Simulation summary

crystal	space group	case	theory	remark	result	experimental value
ZrTiN2	R-3m	neutral Ti vacancy (V_Ti), 32-atom cell, from the pure elements	MACE-MPA-0 (machine-learned potential)	-	defect formation energy 3.5 eV	-
Y3TiO6	P-62m	-	DFT (r2SCAN)	-	electronic DOS in a window of about ±0.4 eV centered on the Fermi energy 0.335 states/eV per atom; degree of spin polarisation around E_F 66.29 %; maximum spin magnetic moment on a single atom 0.664 μ_B	-
WMo	-	(001) film, about 9 Å thick ({110} on the underlying cubic axes), with Nb for the outermost Mo	DFT (PBE)	-	mean nearest-neighbour distance 2.690 angstrom; thickness between the outermost atoms 6.862 angstrom; substituent–host NN distance in the slab 2.752 angstrom	-
B8 MgTe	-	neutral Te self-interstitial (Te_i), 48-atom cell, Mg-rich	DFT (r2SCAN)	-	defect formation energy 4.4 eV	-
InAl4Sb5	R3m	(11-20) surface plane, 6.7 Å film	PET-OMat-S (machine-learned potential)	-	specific surface energy 0.5 J/m2	-
CeLaTe6	Amm2	freestanding sheet, 2 layers	PBE+D3(BJ)	-	work function 4.8 eV	-
SiC	P63/mmc	(10-10) surface plane, 4.9 Å film	DFT (LDA)	-	specific surface energy 3.2 J/m2	SiC (hexagonal, P63mc): mean surface energy 3 J/m²
ZrVZn	Imma	-	DFT (LDA)	-	electronic DOS in a window of about ±0.4 eV centered on the Fermi energy 1.157 states/eV per atom	-
MgZn2O3	I-4m2	Al substituting for Mg, under -2.4% of biaxial strain in the (001) plane, 1 in 5	DFT (r2SCAN)	-	substitution energy -0.2 eV	-
SnGeO4	I41md	-	HSE06@PBE	-	calculated direct band gap 2.853 eV	-
L12 PdCu3	Pm-3m	Pt substituting for Pd, 1 in 8	WC	-	electronic DOS in a window of about ±0.4 eV centered on the Fermi energy 0.386 states/eV per atom	-
PtPd3Ni2Si3	Amm2	(010) surface, 21.2 Å film	DFT (PBE)	doubtful: it includes the strain energy of another functional's geometry	specific surface energy 2.0 J/m2	-
BaSn3	P63/mmc	neutral Ba vacancy (V_Ba), 24-atom cell	LAK	-	electronic DOS in a window of about ±0.4 eV centered on the Fermi energy 0.447 states/eV per atom	-
hcp Pd	P63/mmc	(10-10) surface, 9.4 Å film	DFT (PBEsol)	-	calculated bandgap energy 0.0 eV	bulk Pd (phase not stated): band gap 0 eV (a metal, no gap)
VMoSTe3	P3m1	I substituting for Te (site 2 of 3), 1 in 12	vdW-DF-cx	doubtful: it includes the strain energy of another functional's geometry	substitution energy -0.7 eV	-
L12 Fe3Ga	Pm-3m	(111) surface plane, 6.3 Å film	DFT (PBE)	-	electronic DOS in a window of about ±0.2 eV centered on the Fermi energy 1.069 states/eV per atom; maximum spin magnetic moment on a single atom 2.601 μ_B	-
B3P2Sb	P3m1	neutral P vacancy (V_P) (site 1 of 2), 24-atom cell, from the pure elements	PET-OMat-S (machine-learned potential)	-	defect formation energy 4.2 eV	-
wurtzite ZnS	-	-	DFT (PBE)	-	unit-cell edge length a 3.845 angstrom; c-axis lattice parameter 6.306 angstrom	a = 3.811, c = 6.234 Å (wurtzite, artificial material, X-ray diffraction)
Pt3ZnS4O2	Amm2	-	WC	-	electronic DOS in a window of about ±0.4 eV centered on the Fermi energy 0.182 states/eV per atom	-
CuAu-type InGaAs2	-	Si-for-Ga substitution (Si_Ga), 1 in 8	PET-OMat-S (machine-learned potential)	-	substitution energy 0.9 eV	-
Al2B2N3P	Cm	(010) surface plane, 6.7 Å film	PBE+D3	doubtful: it includes the strain energy of another functional's geometry	specific surface energy 1.1 J/m2	-
Sn3Se2Te	P-3m1	Br-for-Te substitution (Br_Te), 1 in 4	DFT (PBE)	-	substitution energy 0.0 eV	-
In3AlN4	Pm	-	rev-vdW-DF2	-	calculated widest band gap in the vicinity of the Fermi level 0.372 eV; calculated energy gap between occupied and unoccupied states 0.372 eV	-
β-InSe	-	neutral Se vacancy (V_Se), 32-atom cell	PBE+D3	doubtful	calculated widest band gap in the vicinity of the Fermi level 0.424 eV	undoped InSe (P63/mmc): band gap 1.27 eV (300 K, optical absorption)